Simulation summary

At the DFT (LDA) level, CS2 (carbon disulfide) (Cmce, #64) (under 1.5 GPa pressure) shows a cell volume per atom of 19.7 Å3/atom.
According to DFT-PBEsol, Fe2Pt2Ni3 (Cmmm, #65) has a net magnetization of 1.15 Bohr magnetons per atom.
According to DFT-r2SCAN, Ba3SrTi4O10 (I4/mmm, #139) has a C13 of 49.04 GPa, a C33 of 119.4 GPa, a C44 of 75.19 GPa, a maximum spin magnetic moment on a single atom of 0.215 μ_B, a ν_VRH of 0.195 and a v_L (polycrystal) of 6.156 km/s.
At the DFT-PBEsol level, Ba2Nb5O9 (P4/mmm, #123) ((100) biaxial strain, ε_∥ = +2.25%, ε_⊥ = 0) shows a DOS near E_F (about ±0.4 eV) of 0.219 states/eV per atom, an elastic strain energy of 18.29 meV per atom and a direction-averaged in-plane stress σ_ip (positive for tension) of 9.366 GPa.
According to EAM (force field), Co2NiPt3 (P3m1, #156) has a bulk modulus of 223 GPa.
According to DFT-PBEsol, Mg2Cd3S5 (I-4m2, #119) has a formation energy from the elements of -0.94 eV atom⁻¹.
At the DFT-PBEsol level, Ti2Si (I4/mcm, #140) shows a C33 of 308.1 GPa, a C44 of 131.8 GPa, a ν_VRH of 0.212, a v_L (polycrystal) of 8.005 km/s, an aggregate shear-wave velocity V_S of 4.838 km/s and an elastic Debye temperature θ_D of 643.8 K.
At the SevenNet-l3i5 (machine-learned potential) level, CuPdSn6 (R-3, #148) shows a cell volume per atom of 24.8 Å3/atom.
At the DFT-r2SCAN level, Cs2NbI6 (Fm-3m, #225) (biaxial ε_∥ = -2.4%, (110) plane) (remark: doubtful: a missing or small moment may come from starting with too little spin, or none) shows a DOS near E_F (about ±0.2 eV) of 1.102 states/eV per atom.
According to DFT-r2SCAN, Ba2LaTaO6 (R-3) (-0.75% uniaxial strain along [1-100]) (remark: doubtful) has a CBM effective mass of 0.76 mₑ.
At the DFT-HSE06 level, Mg2SnCdSe4 (C2/m) (+1.5% biaxial strain in the (010) plane) shows a computed electronic band gap of 0.78 eV.
According to DFT-PBEsol, Ca4FeNi2C5 (C2/m, #12) (remark: not the ground state) has a shortest center-to-vertex distance in the Ca coordination polyhedron of 2.516 Å and a maximum first-shell bond length around calcium of 3.156 Å.
According to DFT-PBEsol, V2Co3Ni (C2, #5) has a formation energy from the elements of -0.14 eV atom⁻¹.
At the PET-OMat-S (machine-learned potential) level, Heusler MnCo2Si (Fm-3m) (-1.6% biaxial strain in the (001) plane) shows a cell volume per atom of 11.0 Å3/atom. When unstrained MnCo2Si (Fm-3m) is measured, the volume is 11.09 Å³/atom (diffraction).
At the DFT-HSE06 level, CuGa2AsSe2 (I-4m2, #119) shows a computed electronic band gap of 0.91 eV.
At the DFT (LDA) level, Mg2Be4Se3Te3 (P3m1, #156) (remark: doubtful: it includes the strain energy of another functional's geometry) shows a formation energy from the elements of -0.63 eV atom⁻¹.